- Kr (space group P63/mmc), at 8 GPa: r2SCAN+D3(BJ) cell volume per atom 28.4 Å³/atom
- vacancy-ordered double perovskite Cs₂TeBr₆ (space group Fm3̄m): HSE06 cell volume per atom 39.1 Å³/atom [expt.: volume = 35.71 Å³/atom (diffraction)]
- Sc₄SeTe₂ (space group R3̄m): r2SCAN E_f -1.19 eV per atom
- C₂H₄S₂ (space group Pna2₁), at 1.5 gigapascals: HISS computed band-gap energy 3.44 eV
- Cd3ZnS4 (space group R-3m): SevenNet-l3i5 (machine-learned potential) cell volume per atom 19.8 Å³/atom
- Mn2Ir4GaAl (space group P4/mmm): PBEsol C11 426.7 GPa, C12 118.4 GPa, C13 216.4 GPa, C33 330.3 GPa, C44 153.7 GPa, Voigt-Reuss-Hill Poisson ratio ν_VRH 0.321
- MoRu₅ (space group Cmmm), at 6 gigapascals: r2SCAN lattice constant a 3.789 angstrom, lattice parameter b 11.44 angstrom, length of lattice vector c 3.787 angstrom, ρ 12.16 g/cc, average nearest-neighbor distance 2.661 angstrom, shortest Ru–neighbor distance in the first coordination shell 2.649 angstrom
- bromoform (CHBr₃) (space group P6₃), at 8 gigapascals: HSE06+D3 (remark: doubtful) direction-averaged hole mass mh (harmonic mean) 0.754 m0
- ordered InP₀.₄As₀.₂Sb₀.₄ (space group I4̄m2): PBEsol E_f -0.11 eV per atom
- Zr3MoSe6 (space group R-3): HSE06 net magnetization 0.18 Bohr magnetons per atom
- Ba₄Zr₃O₁₀ (space group I4/mmm): SevenNet-l3i5+D3(BJ) (machine-learned potential) G_VRH 74.01 GPa, polycrystalline Young's modulus (Hill) 187.1 GPa, C11 264.1 GPa, C12 63.10 GPa, C13 72.65 GPa, C33 242.2 GPa
- Rh₅Co (space group P3̄m1): PBEsol E_f 0.03 eV per atom
- NaHgPbSb (space group F-43m): HISS+SOC computed band-gap energy 0.00 eV
- B4NP2As (space group P3m1), at 2.5 GPa: GFN1-xTB (tight binding) computed band-gap energy 0.00 eV
- TiN (space group P6̄m2), constrained to the MoN lattice: PBEsol B0 227 GPa [expt.: unstrained TiN (rock-salt, Fm-3m): bulk modulus = 318 GPa]
- Li2SiWO6 (space group R-3), R-3 order with 100% unlike pairs: PBEsol cell volume per atom 9.8 Å³/atom
- ilmenite-type ZnSiO₃ (space group R3̄), ε_[0001] = +1.2%, uniaxial: r2SCAN computed band-gap energy 4.57 eV
- CeAu₆Si₂ (space group P4/mmm): HSE06 (remark: doubtful: the run may have ended in a false, metastable or unconverged electronic or spin state) E_f -0.37 eV per atom
- ordered Ti₀.₇₅Hf₀.₂₅C (space group Cmmm), biaxially strained by -3% in the (001) plane: optB88-vdW density of electronic states g(E) within roughly 0.2 eV on either side of the Fermi level 0.147 states/eV per atom
- MnFeNi₄Ga₂ (space group P4/mmm): PBEsol lowest ω_opt(Γ) (< 0 if imaginary) 148.6 cm-1
- Ca2Pt6Si (space group C2/m): PBEsol θD from elastic constants 271.2 K
- RbKNaAgF₆ (space group F4̄3m): PBEsol cell volume per atom 15.8 Å³/atom
- Pb₅Ge₃O₈ (space group I4mm): LDA direction-averaged hole mass mh (harmonic mean) 1.367 m0
- Mg₂ScWO₆ (space group C2/m): r2SCAN cell volume per atom 11.1 Å³/atom
- PbCdTe₂ (space group R3m): LDA direction-averaged hole mass mh (harmonic mean) 0.386 m0
- V₆MoRu (space group P4/mmm): r2SCAN cell volume per atom 13.5 Å³/atom
- InB₃SbAs₃ (space group P1): vdW-DF-cx computed band-gap energy 0.00 eV
- Pd2AuTe6 (space group P-31c): PBEsol E_f -0.28 eV per atom
- Ag₄CuIn₃ (space group P3m1), biaxially strained by +1.6% in the (112̄0) plane: r2SCAN ε⊥ (normal to the (112̄0) plane) -1.624 %
- Zr3TiO8 (space group P-43m): WC (remark: doubtful) direction-averaged hole mass mh (harmonic mean) 2.315 m0
- BaMgIn₃ (space group I4̄m2), ε_[100] = +0.75%, uniaxial: BEEF-vdW cell volume per atom 31.1 Å³/atom
- Ni3Fe4 (space group I4/mmm): MACE-MPA-0 (machine-learned potential) G_VRH 50.33 GPa, polycrystalline Young's modulus (Hill) 138.0 GPa, C11 190.3 GPa, C12 176.1 GPa, C13 168.5 GPa, C33 201.3 GPa